orthorhombic calcium metagermanate perovskite (210) surface by r²SCAN -> surface energy per unit area 1.28 J m-2
rhombohedral NiV₃O₆ (space group No. 148) by r²SCAN -> largest atomic magnetic moment 1.52 μ_B, μ_0M 0.36 T, absolute value of the spin polarization at E_F 100 %, magnetic energy difference ΔE = E_other − E_FM (lowest-energy other order) -65 meV per magnetic atom
triclinic GdZr₇O₁₅F (space group No. 1) by r²SCAN -> cell volume per atom 11.7 Å³ per atom
trigonal CoAu₂Ge₂ (space group No. 164) by r²SCAN -> formation energy per atom 0.18 eV atom⁻¹
Na2Zn3O4 (space group C2/c), (010) surface by r²SCAN -> surface energy per unit area 0.74 J m-2
cubic Pu₄Ge₃ (space group No. 220) by r²SCAN -> net magnetic moment μ 2.88 μ_B/atom
monoclinic manganese metavanadate (space group No. 15) by r²SCAN+U -> K_0 54 GPa
rhombohedral zinc orthotitanate (space group No. 148), hydrogen interstitial (Hᵢ) by derived from HSE06, and from the study of a defect (r²SCAN, against HSE06's band edges, with one trapped carrier's self-interaction removed), and from the study of a defect (r²SCAN, against HSE06's band edges) -> ΔE_f(H⁺) for E_F at the donor level of hydrogen 1.70 eV
triclinic MgBeAl₂Si₂N₆ (space group No. 1) by HSE06 -> calculated minimum direct energy gap 6.25 eV
trigonal GaCH₃Te (space group No. 149) by HSE06 -> calculated energy gap 2.16 eV
tetragonal ZrFe₄Al₈ (space group No. 139) by r²SCAN -> formation energy per atom -0.38 eV atom⁻¹
Cu24Ge7Te (space group Imm2) by r²SCAN -> net magnetic moment μ 0.00 μ_B/atom
π-phase tin selenide by r²SCAN+rVV10 -> K_0 26 GPa [measured: SnSe (GeS-type orthorhombic (Phase I), Pnma): bulk modulus = 39.8 GPa (powder, 300 K, EOS fit to synchrotron XRD P-V data)]
GdIn13Se21 (space group P3) by r²SCAN+rVV10 -> formation energy per atom -0.77 eV atom⁻¹
hexagonal Mg₂PtGa (101̄2) surface (space group No. 194) by r²SCAN -> surface energy per unit area 1.19 J m-2
rhombohedral Ba₃W₂O₉ (space group No. 167) by HSE06 -> calculated energy gap 5.13 eV
K2ZrGe2O7 (space group C2/c) by r²SCAN+rVV10 -> cell volume per atom 14.2 Å³ per atom [measured: volume = 14.42 Å³/atom (diffraction)]
orthorhombic MgZn₂Be₃S₆ (210) surface (space group No. 33) by r²SCAN -> surface energy per unit area 0.55 J m-2
Cr2Zr2TiO12 (space group Pbcn) by r²SCAN -> net magnetic moment μ 0.00 μ_B/atom
KSr2ZrCu3Zn (space group P3m1) by r²SCAN+rVV10 -> net magnetic moment μ 0.00 μ_B/atom
hexagonal GeNb₂MoS₆ (space group No. 182) by r²SCAN -> modulus of rigidity (G) 52 GPa, tensile modulus 126 GPa
orthorhombic PtMo₂O₈ (space group No. 58) by HSE06 -> calculated energy gap 3.51 eV
Zn3PbSn2P6 (space group Fdd2) by r²SCAN+rVV10 -> K_0 73 GPa
Ca2HfZrO6 (space group P21/c) by HSE06 -> net magnetic moment μ 0.00 μ_B/atom
orthorhombic CdSnSe₂ (space group No. 62) by r²SCAN -> net magnetic moment μ 0.00 μ_B/atom
B7AsO12 (space group P-1) by r²SCAN -> cell volume per atom 12.3 Å³ per atom
B20 iron monosilicide by r²SCAN (remark: the magnetic order is undecided) -> largest atomic magnetic moment 1.51 μ_B, μ_0M 0.00 T, absolute value of the spin polarization at E_F 0.00 %, magnetic energy difference ΔE = E_other − E_FM (lowest-energy other order) -3 meV per magnetic atom [measured: FeSi (phase not stated): saturation moment per atom = 0.1 μB (5 K, disordered alloy, per Fe atom, magnetisation measurements)]
tetragonal AgIn₃Sb₂Te₂ (space group No. 115) by r²SCAN+rVV10 -> formation energy per atom -0.26 eV atom⁻¹
triclinic BaHo₃(OH)₁₀F·H₂O (space group No. 1) by r²SCAN (remark: 4f moments left out) -> net magnetic moment μ 0.00 μ_B/atom
tetragonal K₄Mg₂SiAs₄ (space group No. 121) by r²SCAN -> clamped-ion permittivity ε_∞ computed with the r2SCAN functional 5.65
tetragonal ZnIn₂SnN₄ (space group No. 121) by HSE06 -> formation energy per atom 0.07 eV atom⁻¹
TaNi6Te2 (space group Cmmm), (010) surface, no spin by r²SCAN -> surface energy per unit area 0.36 J m-2